Computed values

compound & space group & system & theory & remark & result & experiment \\
\hline
Cu$_{2}$GaAl$_{2}$ & P3m1 & - & PBE+D4 & - & V/N 14.5 Å^3/atom & - \\
orthorhombic nickel monosilicide & Pnma & - & PET-OMAD-S (machine-learned potential) & - & V/N 11.8 Å^3/atom & volume 12.09 Å³/atom (diffraction) \\
Pt$_{2}$GeSi & Pmn2$_{1}$ & under biaxial strain of +1% in the (010) plane, other dimensions fixed & vdW-DF & - & density of states within about 0.2 eV of the Fermi energy 0.240 states/eV per atom & - \\
W2Mo2S5Se3 & Pm & - & GFN1-xTB (tight binding) & - & m$_{h}$* (harmonic average over directions) 0.996 m_e & - \\
NbMo & Cmmm & - & LDA & - & V/N 16.0 Å^3/atom & - \\
CuMn$_{7}$C$_{2}$ & P4/mmm & - & MACE-MPA-0 (machine-learned potential) & - & V/N 10.9 Å^3/atom & - \\
In$_{4}$As$_{3}$N & P$\bar{4}$3m & fixed In$_{4}$P$_{3}$N cell & PBE & doubtful & density of states within about 0.2 eV of the Fermi energy 0.073 states/eV per atom & - \\
CoNi$_{2}$Si$_{6}$ & P$\bar{3}$m1 & - & SCAN & - & density of states within about 0.2 eV of the Fermi energy 0.139 states/eV per atom & - \\
L12 LaPb$_{3}$ & - & - & r2SCAN & doubtful & mean magnitude of the group velocity on the Fermi surface 5.388 10⁵ m/s & - \\
CaMg$_{2}$Bi$_{2}$ & P$\bar{3}$m1 & uniaxially strained by -1% along [1$\bar{1}$00] & PET-OMat-S (machine-learned potential) & - & V/N 30.7 Å^3/atom & unstrained CaMg2Bi2 (P-3m1): volume 29.57 Å³/atom (173 K, diffraction) \\
MnGe & P213 & +0.75% biaxial strain in the (001) plane & MACE-MPA-0 (machine-learned potential) & - & strain energy per atom 1.179 meV/atom; half-trace of the in-plane stress tensor (compression negative) 1.848 GPa & - \\
SnHfSiO$_{6}$ & P2 & uniaxially strained by -3% along [010] & LDA & - & strain energy per atom 2.005 meV/atom; longitudinal stress in uniaxial tension (+) or compression (−) -1.006 GPa & - \\